Within SOGGA, orthorhombic MoMnIrSi in Imm2, no. 44 is found to have a magnetic moment of 0.5 μB per atom.
orthorhombic ZrMn2B4 in Imm2, no. 44 was studied in WC, where its magnetic moment equals 0.5 μB per atom.
tetragonal Co4Ni6CuAg in I4/mmm, no. 139 was studied in DFT (PBEsol), where its magnetic moment equals 0.9 μB per atom.
Within DFT-LDA, trigonal TiVI6 in P-31m, no. 162 (remark: not the ground state) is found to have a magnetic moment of 0.3 μB per atom.
Fe2MnPd in Cmmm was studied in HSE06 hybrid DFT (remark: not the ground state), where its magnetic moment equals 2.7 μB per atom.
KBaTi2O6 in Fm-3m was studied in DFT (PBEsol), where its magnetic moment equals 0.1 μB per atom.
TiCo2Ga in Fm-3m (+3% biaxial strain in the (001) plane) was studied in WC, where its magnetic moment equals 0.2 μB per atom. In the lab, unstrained TiCo2Ga (Fm-3m) shows a saturation moment per atom of 0.1875 μB.
cubic ordered Co3Si0.5Ge0.5 in Fm-3m, no. 225 was studied in HSE06 hybrid DFT, where its magnetic moment equals 1.3 μB per atom.
Rb2CrF5 in P4/mmm was studied in PBEsol+SOC, where its magnetic moment equals 0.0 μB per atom.
Within r2SCAN meta-GGA, tetragonal ScRuCo2C in P4/mmm, no. 123 ((001) in-plane biaxial strain of +1%) is found to have a magnetic moment of 0.3 μB per atom.
orthorhombic Fe3Ni3Ga2 in Fmmm, no. 69 was studied in HSEsol (remark: doubtful: it relaxed to a cell whose proportions differ from the given one's by over 8%), where its magnetic moment equals 1.4 μB per atom.
KGdTe2 in R-3m (-0.8% uniaxial strain along [0001]) was studied in r2SCAN meta-GGA, where its magnetic moment equals 1.8 μB per atom.
Within LDA+U, monoclinic HfVSi2O7 in C2, no. 5 (at 4.5 GPa) is found to have a magnetic moment of 0.3 μB per atom.
trigonal Ca2MnO3 in P-3m1, no. 164 was studied in HSE06 hybrid DFT, where its magnetic moment equals 0.8 μB per atom.
tetragonal Ba2CrSbSO5 in I4mm, no. 107 was studied in r2SCAN meta-GGA, where its magnetic moment equals 0.3 μB per atom.
TbGeBi in Cmcm was studied in DFT (PBEsol), where its magnetic moment equals 1.9 μB per atom.
tetragonal Mn2FeSi in P4/mmm, no. 123 (at the lattice parameters of Mn2FeZn) was studied in HSE06 hybrid DFT (remark: doubtful: it relaxed to a cell whose proportions differ from the given one's by over 8%), where its magnetic moment equals 2.7 μB per atom.
cubic TaNiCo4 in F-43m, no. 216 was studied in HSE06 hybrid DFT, where its magnetic moment equals 1.1 μB per atom.
orthorhombic ordered Ti0.75Zr0.25 in Cmmm, no. 65 (at the lattice parameters of Sc3Zr) was studied in HSE06 hybrid DFT, where its magnetic moment equals 0.9 μB per atom.
Within HSE06 hybrid DFT, tetragonal Ba2Au2CoO2Se2 in I4/mmm, no. 139 (remark: doubtful: it relaxed to a cell whose proportions differ from the given one's by over 8%) is found to have a magnetic moment of 0.3 μB per atom.
Within r2SCAN meta-GGA, tetragonal Co2PtNi in I4/mmm, no. 139 (-3% equibiaxial strain in (100), other strain components zero) is found to have a magnetic moment of 1.2 μB per atom.
Within r2SCAN+rVV10, rhombohedral Na2MoBr6 in R-3, no. 148 (ε = -4.5% along [11-20], all other strain components zero) is found to have a magnetic moment of 0.2 μB per atom.
rhombohedral VPd3 in R-3m, no. 166 was studied in MVS, where its magnetic moment equals 0.4 μB per atom.
monoclinic BeMn3Se4 in Cm, no. 8 was studied in TASK, where its magnetic moment equals 0.0 μB per atom.